MACE-MPA-0 (machine-learned potential) predicts that In₂CS (No. 156) (+1% isotropic strain within the (0001) plane) has an energy relative to the unstrained structure of 1.523 meV per atom and a mean in-plane stress (negative in compression) of 1.104 GPa.
DFT-PBEsol predicts that VCoSi (No. 38) (biaxially strained by +3% in the (001) plane, cell otherwise fixed) (remark: doubtful) has an energy relative to the unstrained structure of 33.04 meV per atom.
DFT-PBE gives Rb2Mn5Sb4 (Cmcm) a maximum spin magnetic moment on a single atom of 3.870 μB.
DFT (LDA) gives ScZrH₄ (No. 166) a N(E) within ~0.2 eV of EF of 0.259 states/eV per atom.
revPBE predicts that Fe2Cu2InAl (P-6m2) has a magnetic moment per atom of 0.8 Bohr magnetons per atom.
SCAN gives Co₃Ni₅B₄ (No. 38) a computed bandgap of 0.0 eV.
PET-OMAD-S+D3(BJ) (machine-learned potential) gives ordered Mo₀.₂₅W₀.₇₅S₂ (No. 44) (uniaxial ε_[001] = +2.4%, ε⊥ = 0) an energy relative to the unstrained structure of 7.203 meV per atom and a uniaxial stress (tension positive) of 5.756 GPa.
DFT-PBEsol gives MnNi₃Al₂ (No. 123) (uniaxial [100] strain of -0.75%) a magnetic moment per atom of 0.7 Bohr magnetons per atom.
MACE-MPA-0+D3(BJ) (machine-learned potential) gives ScSbSe₂Te (No. 160) an atomic volume of 27 Å^3/atom.
DFT-PBE gives BeCd₂ZnSe₄ (No. 6) (+1.5% isotropic strain within the (100) plane) an atomic volume of 25 Å^3/atom.
DFT-HSE06 gives luzonite Ga₀.₇₅Al₀.₂₅As a computed bandgap of 1.7 eV. When Ga0.75Al0.25As (alloy, F-43m) is measured, the band gap is 1.81 eV (film, 300 K, direct, reflectivity).
SevenNet-0 (machine-learned potential) gives LiMn₂S₄ (No. 227) an atomic volume of 17 Å^3/atom.
PET-MAD-S 1.6 (machine-learned potential) gives ordered In₀.₅Al₀.₅Sb (No. 115) (-1.5% isotropic strain within the (001) plane) an atomic volume of 32 Å^3/atom.
DFT-PBE predicts that MnFe₄B₂Si (No. 140) has an atomic volume of 10 Å^3/atom.
PBE+D3(BJ) predicts that AuInCl₄ (No. 12) has an atomic volume of 26 Å^3/atom.
vdW-DF-cx gives monoclinic ZrO2 (P21/c) (-1.5% biaxial strain in the (001) plane) a computed bandgap of 3.6 eV. Measurements on unstrained ZrO2 (P21/c) find a band gap of 5.5 eV.
HSE06@PBE gives ordered Ba₀.₅Sr₀.₅ZrO₃ (No. 225) a computed min. direct gap of 5.147 eV.
PBE+D3(BJ) gives BeBrCl (No. 55) an atomic volume of 25 Å^3/atom.
DFT-PBE gives WCo₂ (No. 164) (fixed FeCo₂ cell) a N(E) within ~0.2 eV of EF of 1.084 states/eV per atom and a mean Fermi velocity ⟨vF⟩ of 3.366 10⁵ m/s.
PET-OMAD-S (machine-learned potential) gives CdSnPSb (No. 160) a ΔEf of 0.1 eV per atom.
HSE06@PBE gives Ca₃PCl₃ (No. 221) a computed min. direct gap of 2.866 eV.
rSCAN predicts that a two-dimensional crystal of ordered Cd₀.₅Zn₀.₅Cl₂ has an ionization energy of 8.3 eV.
DFT-PBEsol gives YInGa₂O₆ (No. 164) (+3% isotropic strain within the (0001) plane) a conduction-band effective mass of 0.29 m_e.
DFT-PBEsol gives ordered Hf₀.₅Zr₀.₅O₂ (No. 7) an a-axis lattice constant of 5.032 angstrom, a b lattice parameter of 5.238 angstrom, a c-axis lattice parameter of 5.053 angstrom, a mass per unit volume of 8.322 g/cm^3, an average nearest-neighbor distance of 2.065 angstrom and a conventional unit-cell parameter β of 90.20 degrees.
DFT-PBEsol predicts that SnSi2Ge3 (I-4m2) (-1.5% biaxial strain in the (001) plane) has an energy relative to the unstrained structure of 4.404 meV per atom and a mean in-plane stress (negative in compression) of -1.974 GPa.
vdW-DF-cx predicts that merenskyite (palladium ditelluride) has a computed bandgap of 0.0 eV. Measurements on PdTe2 (P-3m1) find a band gap of 0 eV (C6, a metal, no gap).
HSE06@PBE gives BaSnZr₂O₆ (No. 38) a computed min. direct gap of 4.543 eV.
HSE06@PBE predicts that low quartz (silica) (biaxially strained by +2.4% in the (0001) plane, cell otherwise fixed) has a computed bandgap of 7.4 eV. When unstrained SiO2 (quartz, P3121) is measured, the band gap is 9.0 eV (approximate).
DFT-PBE predicts that Al₆SbAs₅ (No. 156) has a conduction-band effective mass of 0.32 m_e.
DFT-PBE predicts that Ta₃SbO₁₀ (No. 6) (uniaxial [010] strain of +1.5%) has a conduction-band effective mass of 0.64 m_e.
PET-MAD-S 1.6 (machine-learned potential) gives AgCuPdIn (F-43m) (remark: without LO-TO splitting) a highest Γ-point phonon frequency of 171 1/cm.
MACE-MPA-0 (machine-learned potential) gives Zr₂Ta₅C₇ (No. 12) (uniaxial [001] strain of -0.8%) an energy relative to the unstrained structure of 1.365 meV per atom and a uniaxial stress (tension positive) of -4.727 GPa.